With DFT-r2SCAN, we obtain for orthorhombic ScHfSi (Ima2) an energy of formation of -0.64 eV/atom.

With DFT-PBEsol, we obtain for ZrCuSn (P-6m2) (remark: doubtful) a phonon-limited resistivity at 300 K of 104.7 μΩ cm.

With DFT-HSE06, we obtain for trigonal Pd2LaBaP2 (P-3m1) (remark: without LO-TO splitting) a top optical phonon of 264 cm-1.

With DFT (LDA), we obtain for GeCl4 (I-42m) a volume of 25.5 Å³/atom. In experiments on GeCl4 (P21/c), the volume is 29.76 Å³/atom (193 K, diffraction).

With DFT-r2SCAN, we obtain for monoclinic ZrHfPbCaO6 (Cm) an energy of formation of -3.16 eV/atom.

With rSCAN, we obtain for cubic Ga2CuPd (Fm-3m) a density of states within about 0.2 eV of the Fermi level of 0.202 states/eV per atom and a mean Fermi velocity of 12.36 10⁵ m/s.

With DFT-r2SCAN, we obtain for monoclinic Cd2CaCs2S4 (C2/m) a static permittivity of 10.7.

Calculations on tetragonal Zn3Pd2Sc (P4mm) with AM05 yield a density of states within about 0.4 eV of the Fermi level of 0.451 states/eV per atom.